Formula; Symmetry; System; Functional; Remark; Result; expt.
Y₅RuAg₄ intermetallic; -; (101) slab, about 10 Å thick (on the ordered crystal's own axes), with Au for the outermost Ag; MGGAC; -; density of states N(E) averaged over approximately EF ± 0.2 eV 0.776 states/eV per atom; -
cesium rubidium gold arsenide (CsRb₂Au₃As₂); R3̄m, rhombohedral; -; PBEsol; -; effective mass of electrons 0.27 m0; -
hexagonal Laves phase Be₂W; -; -; HISS; -; density of states N(E) averaged over approximately EF ± 0.4 eV 0.161 states/eV per atom; -
Mg3NiIn3Ge2; P-62m; (10-10) surface, 18.8 Å film; LDA; doubtful: it includes the strain energy of another functional's geometry; surface energy σ 0.7 J/m2; -
ordered GeSe₀.₂₅Te₀.₁₂₅S₀.₆₂₅; Cm, monoclinic; -; rVV10; -; effective mass of electrons 0.54 m0; -
Pt₂PdSn₆ intermetallic; P3̄m1, trigonal; (101̄0) face, 7.9 Å film; PET-OMat-S (machine-learned potential); -; surface energy σ 0.6 J/m2; -
HgGa₂S₂Se₂; P1, triclinic; neutral sulfur vacancy (site 2 of 2), 35-atom cell; HSE06; -; "calculated width of the largest electronic gap close to EF 2.279 eV; calculated energy of the lowest unoccupied state relative to the highest occupied state 2.279 eV"; -
GeO₂(001) surface; C2/m, monoclinic; 10.6 Å film; HISS; -; calculated energy gap 5.7 eV; bulk GeO2 (rutile, P42/mnm): band gap = 4.68 eV (10 K, optical absorption)
Y₂CI₂; P3̄m1, trigonal; two-dimensional structure, 2 layers; r2SCAN+rVV10; -; E_vac − E_CBM 4.5 eV; -
Sr₂PdZn intermetallic; R3m, rhombohedral; neutral zinc-on-palladium antisite defect, 28-atom cell, from the pure elements; PBEsol; -; defect formation enthalpy ΔHf 1.1 eV; -
Cu3In2; P-3m1; (0001) surface, 21.5 Å film; PBEsol; doubtful; density of states N(E) averaged over approximately EF ± 0.2 eV 0.328 states/eV per atom; -
zirconium copper telluride (Zr₆CuTe₂); P31m, trigonal; -; r2SCAN+SOC; -; density of states N(E) averaged over approximately EF ± 0.4 eV 0.609 states/eV per atom; -